DFT results

| Compound | Space group | System | Theory | Remark | Result | lab value |
|---|---|---|---|---|---|---|
| ordered NiIn₀.₅Al₀.₅ | P4/mmm, no. 123 | - | MACE-MPA-0 (machine-learned potential) | - | B0 145 GPa | - |
| ordered Hf₀.₄Ti₀.₆N | C2/m, no. 12 | -2.4% isotropic strain within the (001) plane | SevenNet-0 (machine-learned potential) | - | elastic strain energy 17.06 meV/atom; mean in-plane stress σ∥ (positive = tensile) -11.10 GPa | - |
| RuNiAl3 | I4mm | -2% biaxial strain in the (110) plane | SevenNet-l3i5 (machine-learned potential) | - | volume per atom 13.1 Å³ per atom | - |
| Ga₈N₅P₃ | P3m1, no. 156 | - | DFT-PBE | doubtful: it includes the strain energy of another functional's geometry | heat of formation 0.20 eV/atom | - |
| ordered W₀.₅Mo₀.₅ | Cmme, no. 67 | +3% isotropic strain within the (100) plane | DFT-PBEsol | - | average DOS within approximately ±0.2 eV of the Fermi level 0.559 states/eV per atom; average electron speed at the Fermi level 7.039 10⁵ m/s; mean in-plane stress σ∥ (positive = tensile) 15.51 GPa | - |
| WTiO₄ | P6̄m2, no. 187 | lattice fixed to that of WMoO₄ | vdW-DF2 | doubtful | average DOS within approximately ±0.2 eV of the Fermi level 0.147 states/eV per atom | - |
| SnSiO4 | F-43m | - | rigid-ion Morse (force field) | - | lowest zone-center optical phonon frequency (negative if imaginary) 76.52 1/cm | - |
| wurtzite InAs | P63mc | - | revPBE | - | volume per atom 30.1 Å³ per atom | InAs (F-43m): volume = 27.79 Å³/atom (diffraction) |
| FeCoTi4O8 | F-43m | - | PET-OMat-S (machine-learned potential) | - | G_VRH 55.36 GPa; Hill Young's modulus EH 147.1 GPa; C11 202.7 GPa; C12 113.8 GPa; C44 64.09 GPa | - |
| NaTa₃O₈ | Pmmn, no. 59 | - | PW91 | - | calculated band gap Eg 3.19 eV | - |
| MnNiAs | Pmm2, no. 25 | - | DFT-PBEsol | - | calculated band gap Eg 0.00 eV | - |
| PbSi3C4 | Cm | - | HSE06@PBE | - | calculated band gap Eg 2.42 eV | - |
| LaBiAl₂O₆ | P4/nbm, no. 125 | - | HSE06@PBE | - | calculated band gap Eg 4.31 eV | - |
| ordered InSe₀.₂₅S₀.₇₅ | P1, no. 1 | +1.5% isotropic strain within the (001) plane | r2SCAN+D4 | - | direction-averaged hole mass mh (harmonic mean) 0.409 m_e | - |
| CuMnO₂ | P1̄, no. 2 | pressurized to 2.5 GPa | DFT-PBEsol | - | lattice parameter a 2.830 Å; lattice parameter b 3.033 Å; unit-cell edge length c 5.866 Å; density ρ 5.725 g/cm3; average nearest-neighbor distance 1.839 Å; d_min(O–first shell) 1.819 Å | CuMnO2 (crednerite, C2/m) at ambient pressure: density = 5.49 g/cm³ (calculated from cell); CuMnO2 (P-1): a = 2.88 Å (2 K, neutron powder diffraction, on the paper's own axes) |
| Ti₂ZrN₃ | I4/mmm, no. 139 | lattice fixed to that of Hf₂ZrN₃ | revTPSS | - | average DOS within approximately ±0.2 eV of the Fermi level 0.430 states/eV per atom | - |
| Hf₄Sn₃ | P6/mmm, no. 191 | - | PET-OMat-S (machine-learned potential) | - | C44 42.71 GPa | - |
| CoCu | P6̄m2, no. 187 | - | MACE-MPA-0 (machine-learned potential) | - | volume per atom 11.4 Å³ per atom | - |
| ordered HgS₀.₅Se₀.₅ | P4̄m2, no. 115 | lattice fixed to that of Cd₂SSe | CHGNet 0.3.0 (machine-learned potential) | - | G_VRH 7.04 GPa; Hill Young's modulus EH 20.23 GPa; C11 56.12 GPa; C12 48.67 GPa; C13 51.47 GPa; C33 62.19 GPa | - |
| Pd₂AlSi₂ | P3̄m1, no. 164 | - | MACE-MPA-0 (machine-learned potential) | - | C44 20.99 GPa; ν (Hill average) 0.434; longitudinal wave speed cL in a polycrystal 4.841 km/s; speed of sound (shear waves, polycrystal) 1.650 km/s; elastic Debye temperature θD 223.4 K | - |
| FeNiP2Br2 | Pm | -3.6% biaxial strain in the (001) plane | PET-OMat-S (machine-learned potential) | doubtful: it relaxed to a cell whose proportions differ from the given one's by over 8% | volume per atom 17.1 Å³ per atom | - |
| HgIn2Se4 | I-4 | - | DFT-PBE | - | direction-averaged hole mass mh (harmonic mean) 0.212 m_e | - |
| hafnium orthosilicate | Cmmm, no. 65 | pressurized to 3 GPa | DFT-PBE | - | electron effective mass m* 0.53 m_e | - |
| ScVC₂ | P6₃/mmc, no. 194 | - | DFT-PBE | - | lattice parameter a 3.292 Å; unit-cell edge length c 9.141 Å | - |